First-principles data

crystal, space group, case, experiment, theory, remark, average volume per atom [Å³/atom]
Lu4C2TeSe, R3m, -, -, GGA-PBEsol, -, 24
InGaBiCl, P63mc, -, -, PBE+D3(BJ), -, 32
NaLi2F3, Immm, at 4.5 GPa, -, GGA-PBE, -, 9
CaSnCl4, P4/nmm, at 2 GPa, -, rev-vdW-DF2, -, 24
wurtzite BP, -, -, BP (F-43m): volume 11.77 Å³/atom (diffraction), GGA-PBEsol, -, 12
AlGa5As6, P31m, -, -, GGA-PBEsol, -, 23
InGaBi2, P4/mmm, +3% biaxial strain in the (001) plane, -, PET-OMat-S (machine-learned potential), doubtful: it relaxed to a cell whose proportions differ from the given one's by over 8%, 29
PbZnSSe, Pmm2, -, -, GGA-PBE, -, 29
Cd5Se2Te3, Cm, -, -, Stillinger-Weber (force field), -, 31
NbTi3Si2Ge2, Pmmm, -, -, GGA-PBE, -, 16
Co, Fm-3m, -, volume 11.13 Å³/atom (diffraction), GGA-PBEsol, -, 10
PbTi2SnS6, P4/mmm, -, -, GGA-PBE, -, 22
β-Si3N4, -, +1.6% biaxial strain in the (0001) plane, "unstrained Si3N4 (P63/m): volume 10.40 Å³/atom (295 K, diffraction)", GGA-PBEsol, -, 11
TiTaSi2, Pmm2, -, -, r²SCAN, -, 15
Co6HfSiGe5, P6mm, -, -, GGA-PBEsol, -, 13
GaAlN2, P3m1, P3m1 order with 17% unlike pairs, -, GGA-PBEsol, -, 11
WMo3N2, C2/m, +2% biaxial strain in the (010) plane, -, SevenNet-l3i5 (machine-learned potential), -, 12
PbSrTi2O6, P4mm, +1.5% uniaxial strain along [110], -, WC, -, 12
YIn4N5, C2/m, -, -, r²SCAN+D3(BJ), -, 13
Hg2Cd2SeSTe2, Pmm2, +0.5% biaxial strain in the (001) plane, -, PET-OMat-S+D3(BJ) (machine-learned potential), -, 31
LaAgO3, Pm-3m, -, -, SevenNet-l3i5 (machine-learned potential), -, 14
In3GaSb4, P-43m, -, -, PET-OMat-S (machine-learned potential), -, 35
CdZnTe2, P-4m2, -, -, MACE-MPA-0+D3(BJ) (machine-learned potential), -, 32
MgCdGa2Al2O8, Imm2, -1% uniaxial strain along [100], -, r²SCAN, -, 10
Nb2S2TeSe, R3m, -, -, PBE+D3(BJ), -, 21
In4TeSeS2, P3m1, P3m1 order with 12% unlike pairs, -, PBE+D3(BJ), -, 29
Cd3SeTe2, P3m1, -0.5% uniaxial strain along [1-100], -, bond-order (force field), -, 32
Au3In3N2Sb2, P4mm, -, -, GGA-PBEsol, -, 20
GeBi2S2Te2, R3m, -, -, LDA, -, 26
PtAu, R-3m, -, -, GGA-PBE, -, 17
SnGe, I2_12_12_1, -, -, PET-OMat-S (machine-learned potential), -, 30
Hf2Zr3TaN6, P3m1, -3% biaxial strain in the (0001) plane, -, r²SCAN, -, 11